Simulation summary

rhombohedral LaCuO3 in R-3c, No. 167; r2SCAN+rVV10; heat of formation: -2.34 eV per atom
RbNaO in P4/nmm; r2SCAN+rVV10; theoretical density: 3.96 g/cc; formation energy ΔE_cp relative to the most competing phases: -17 meV atom⁻¹; E_coh per atom: 2.87 eV per atom
tetragonal ordered Rb0.5Li0.5MnAs in P4/nmm, No. 129; r2SCAN+rVV10; mean atomic volume: 21.9 Å^3/atom
K2LiIrO6 in Fm-3m; r2SCAN meta-GGA; calculated E_g (direct): 0.32 eV
monoclinic Li2RhO3 in C2/m, No. 12; r2SCAN meta-GGA; mean atomic volume: 8.8 Å^3/atom
cubic LiNiAc2O6 in Fm-3m, No. 225; r2SCAN meta-GGA; theoretical density: 8.74 g/cc; formation energy ΔE_cp relative to the most competing phases: -1 meV atom⁻¹; E_coh per atom: 5.54 eV per atom; DOS(E_F): 0.77 per eV per atom
orthorhombic LiAlSiO4 in Imma, No. 74; TASK; calculated TASK lowest direct band gap minus fundamental band gap: 0.00 eV
monoclinic PbSO3 in P2_1/m, No. 11; DFT (PBE); mean atomic volume: 15.5 Å^3/atom [experiment: volume 14.77 Å³/atom (diffraction)]
rhombohedral Rb2SrGe4 in R3m, No. 160; HSE06 hybrid DFT; calculated E_g (direct): 1.66 eV; theoretical density: 4.04 g/cc; formation energy ΔE_cp relative to the most competing phases: 56 meV atom⁻¹
hexagonal Ca2Ag3Pb in P6/mmm, No. 191; r2SCAN meta-GGA; shear modulus μ: 17 GPa; modulus of elasticity: 46 GPa
triclinic Li4Ni3W2O11 in P1, No. 1; r2SCAN+U; heat of formation: -1.97 eV per atom
Heusler Co2TaGa; r2SCAN meta-GGA; heat of formation: -0.37 eV per atom
Fe2IrPd in I4/mmm; r2SCAN meta-GGA; heat of formation: -0.12 eV per atom
monoclinic PtI3 in C2/c, No. 15; r2SCAN+rVV10; heat of formation: -0.18 eV per atom [experiment: PtI3 (phase not stated): formation enthalpy -36.4 kJ/mol (298 K)]
ScOBr in Pmmn; r2SCAN+D4; theoretical density: 3.83 g/cc; formation energy ΔE_cp relative to the most competing phases: -32 meV atom⁻¹
rhombohedral Li2AuCl in R-3m, No. 166; HSE06 hybrid DFT; calculated band gap: 0.78 eV
LiNbOsSi in F-43m; DFT (PBE); mean atomic volume: 14.0 Å^3/atom
monoclinic KHoBeF6 in P2_1/m, No. 11; r2SCAN+rVV10 (remark: 4f levels left out); calculated E_g (direct): 8.59 eV
rhombohedral CsSbF6 in R-3, No. 148; DFT (PBE); mean atomic volume: 20.6 Å^3/atom [experiment: volume 18.62 Å³/atom (diffraction)]
CuGa3As2Te2 in P-4m2; HSE06 hybrid DFT; calculated band gap: 0.93 eV
tetragonal Mo2IrB2 in P4/mbm, No. 127; DFT (PBE); mean atomic volume: 11.4 Å^3/atom [experiment: Mo2IrB2 (Pnnm): volume 11.20 Å³/atom (diffraction)]
tetragonal AuIn3Bi in P4/nmm, No. 129; r2SCAN meta-GGA; heat of formation: -0.18 eV per atom
monoclinic Ca4PbO5 in C2/m, No. 12; r2SCAN+rVV10; theoretical density: 5.15 g/cc; formation energy ΔE_cp relative to the most competing phases: 57 meV atom⁻¹; E_coh per atom: 5.44 eV per atom
trigonal ordered Sr0.5Ca2.5P2 in P-3m1, No. 164; HSE06 hybrid DFT; net magnetic moment μ: 0.00 μB/atom
LiCaNi3Ga in P63mc; DFT (PBE); mean atomic volume: 14.8 Å^3/atom
orthorhombic Os2BeB2 in Immm, No. 71; r2SCAN meta-GGA; calculated band gap: 0.00 eV
triclinic Fe3V2O10 in P-1, No. 2; r2SCAN+U; heat of formation: -1.89 eV per atom
PbGeF6 in R-3; HSE06 hybrid DFT; heat of formation: -2.56 eV per atom
tetragonal Cs2AuGaCl6 in I4/mmm, No. 139, treated as non-magnetic; r2SCAN+rVV10; theoretical density: 4.39 g/cc; E_coh per atom: 3.20 eV per atom
hexagonal NaAs4O6Br in P6mm, No. 183; rev-vdW-DF2; heat of formation: -1.24 eV per atom
orthorhombic ThPd2Ga in Pnma, No. 62; r2SCAN meta-GGA; calculated band gap: 0.00 eV
monoclinic LiMnO(SO4) in Cc, No. 9; r2SCAN meta-GGA; site magnetic moment (max.): 3.15 μ_B; J_s: 0.00 T; ferromagnetic stabilization energy relative to the lowest competing magnetic order: -16 meV per magnetic atom